Simulation summary

formula & symmetry & system & functional & remark & calculated band gap [eV] & experiment \\
\hline
MgO5Zn4 & P3m1 & - & HSE & - & 2.7 & Zn0.8Mg0.2O (alloy, wurtzite, P63mc): optical gap 3.75 eV (film, 300 K, nominal composition, Mg fraction 0.1725 by EDX, Tauc plot of absorption) \\
O6Sn3W & R-3 & - & DD-RSH-CAM with spin-orbit coupling & - & 1.1 & - \\
CGeHf2 & P6_3/mmc & - & r²SCAN & - & 0.0 & - \\
CdBeTe2 & I-42d & - & r²SCAN+rVV10 & - & 2.3 & - \\
SSb2Se2 & R-3m & - & HSE06+D3 & - & 0.0 & SSb2Se2 (alloy, Pnma): band gap 1.25 eV (nanostructure, optical absorption) \\
F6RhTl3 & Fm-3m & - & r²SCAN+rVV10 & - & 2.4 & - \\
N3Na3W & Cc & - & DD-RSH-CAM with spin-orbit coupling & - & 3.8 & - \\
Th6PtC4 & C2/m & - & HSE & - & 0.0 & - \\
AsBiZn & P1 & - & r²SCAN+rVV10 & - & 0.0 & - \\
BaP2SrZn & Cmc2_1 & - & r²SCAN+rVV10 & - & 0.9 & - \\
As3CuSn2 & Cc & - & HSE & - & 0.0 & - \\
perovskite HoO3Sc & - & - & r²SCAN & 4f levels left out & 5.1 & HoO3Sc (Pnma): band gap 5.95 eV (film, ellipsometry) \\
Ag2S4SnZn & I-42m & - & an optimally tuned hybrid with spin-orbit coupling & - & 1.6 & - \\
PbSe2 & Fd-3m & start: HSE06 & GW (G0W0@HSE06) & - & 0.3 & - \\
GeNa2O3 & P2_12_12_1 & - & G0W0 with spin-orbit coupling & - & 6.0 & - \\
Al2MgN4Si & Pmn2_1 & - & HSE & - & 5.7 & - \\
B2MgO4 & C2/c & - & HSE & - & 8.9 & - \\
K4O4Th & C2/m & - & HSE & - & 2.6 & - \\
Nb4NiSi & P4/mcc & - & r²SCAN & - & 0.0 & band gap 0 eV (a metal, no gap) \\
CaTiN2 & P4/nmm & - & DD-r²SCANH & - & 2.1 & - \\
GaO6Si2 & P-1 & - & DD-RSH-CAM with spin-orbit coupling & - & 9.0 & - \\
wurtz-stannite Cu2MgS4Si & - & - & DD-r²SCANH with spin-orbit coupling & - & 3.5 & optical gap 3.2 eV (at an unstated temperature, by diffuse reflectance) \\
Lu2O5Zr & C2/m & - & DD-r²SCANH with spin-orbit coupling & - & 5.9 & - \\
BaKLaO6W & F-43m & - & HSE & - & 4.0 & - \\
Al8Mn4Sc & I4/mmm & - & r²SCAN & - & 0.0 & - \\
AlF3 & Cmcm & - & DD-RSH-CAM & - & 15.6 & AlF3 (R-3c): band gap 11.0 eV (approximate value) \\
Cs2F6V & Cmcm & - & r²SCAN+U & - & 1.5 & - \\
FeO4SmSr & I4mm & - & HSE & 4f levels left out & 3.6 & - \\
Cd8Te7Se & F-43m & - & HSE & - & 1.4 & - \\
Ti3GeO8 & I-42m & - & DD-r²SCANH with spin-orbit coupling & - & 4.4 & - \\
I3La4Pt2 & P-3m1 & - & HSE06+D3 & - & 0.0 & - \\
FeLa2MgO6 & C2/m & - & r²SCAN & - & 1.0 & - \\